With r2SCAN, we obtain for AlB2-type niobium diboride (P6/mmm) (+2.4% biaxial strain in the (0001) plane) (remark: without LO-TO splitting) an ω_max(Γ) of 704 1/cm. With PBE, we obtain for SnSiO4 (Cmmm) (remark: without LO-TO splitting) an ω_max(Γ) of 802 1/cm. Calculations on B2NP (R-3m) with PET-OMAD-S (machine-learned potential) (remark: without LO-TO splitting) yield an ω_max(Γ) of 749 1/cm. With PET-OMat-S (machine-learned potential), we obtain for MoNbP4Ta2 (Pm) (remark: without LO-TO splitting) an ω_max(Γ) of 394 1/cm. With PBEsol, we obtain for KSrCO3F (P-6m2) (remark: without LO-TO splitting) an ω_max(Γ) of 1429 1/cm. Calculations on HfNF (F-43m) with PBEsol (remark: without LO-TO splitting) yield an ω_max(Γ) of 540 1/cm. Calculations on GaN (gallium mononitride) with LDA (remark: without LO-TO splitting) yield an ω_max(Γ) of 698 1/cm. Experimentally, it has a highest zone-centre phonon of 692 cm⁻¹ (300 K, inelastic x-ray scattering). Calculations on Ni2P2Y (I4/mmm) with vdW-DF (remark: without LO-TO splitting) yield an ω_max(Γ) of 363 1/cm. Calculations on In3GaSe2S2 (P3m1) (-1% biaxial strain in the (0001) plane) with PET-OMat-S+D3(BJ) (machine-learned potential) (remark: without LO-TO splitting) yield an ω_max(Γ) of 287 1/cm. Calculations on C3MoNbW (P3m1) with MACE-MPA-0 (machine-learned potential) (remark: without LO-TO splitting) yield an ω_max(Γ) of 564 1/cm. Calculations on cubic barium metastannate (Pm-3m) (+1.5% uniaxial strain along [110]) with PBEsol (remark: without LO-TO splitting) yield an ω_max(Γ) of 619 1/cm. Experimentally, BaSnO3 (cubic perovskite, Pm-3m) has a highest zone-centre phonon of 723 cm⁻¹ (single crystal, LO3 mode, flux-grown, far-IR spectroscopy). Calculations on NbO4Ru (Cmmm) with PET-OMat-S (machine-learned potential) (remark: without LO-TO splitting) yield an ω_max(Γ) of 642 1/cm. With MACE-MPA-0 (machine-learned potential), we obtain for O6Pb2SbTa (Amm2) (remark: doubtful: it relaxed to a cell whose proportions differ from the given one's by over 8%; without LO-TO splitting) an ω_max(Γ) of 763 1/cm. Calculations on PdSi (palladium monosilicide) (Pmmn) (on the lattice of NiSi) with PBE (remark: without LO-TO splitting) yield an ω_max(Γ) of 493 1/cm. With PBE, we obtain for MgSe2Zn (R-3m) (remark: without LO-TO splitting) an ω_max(Γ) of 259 1/cm. Calculations on BaSb2O6 (barium metaantimonate) (P-31m) (-1.2% biaxial strain in the (0001) plane) with PW91 (remark: without LO-TO splitting) yield an ω_max(Γ) of 622 1/cm. Calculations on Sb2Se (I4_1/amd) with PET-OMAD-S (machine-learned potential) (remark: without LO-TO splitting) yield an ω_max(Γ) of 167 1/cm. Calculations on Ir2O5Sr2 (P4/mmm) with MACE-MPA-0 (machine-learned potential) (remark: without LO-TO splitting) yield an ω_max(Γ) of 757 1/cm. With PBE+D3(BJ), we obtain for Mo3S8Sn (P-6m2) (remark: without LO-TO splitting) an ω_max(Γ) of 451 1/cm. With PBEsol, we obtain for KLiTa2O6 (C2) (remark: without LO-TO splitting) an ω_max(Γ) of 775 1/cm. Calculations on AlAs2Ga2P (I-4m2) (-2.4% biaxial strain in the (100) plane) with PBEsol (remark: without LO-TO splitting) yield an ω_max(Γ) of 398 1/cm. With PBE, we obtain for LaSe (Fm-3m) (on the lattice of LaS) (remark: without LO-TO splitting) an ω_max(Γ) of 215 1/cm. With PET-OMat-S (machine-learned potential), we obtain for CuMn4AlSe8 (F-43m) (remark: without LO-TO splitting) an ω_max(Γ) of 321 1/cm. Calculations on C2NbSi (P6_3mc) with r2SCAN (remark: without LO-TO splitting) yield an ω_max(Γ) of 714 1/cm.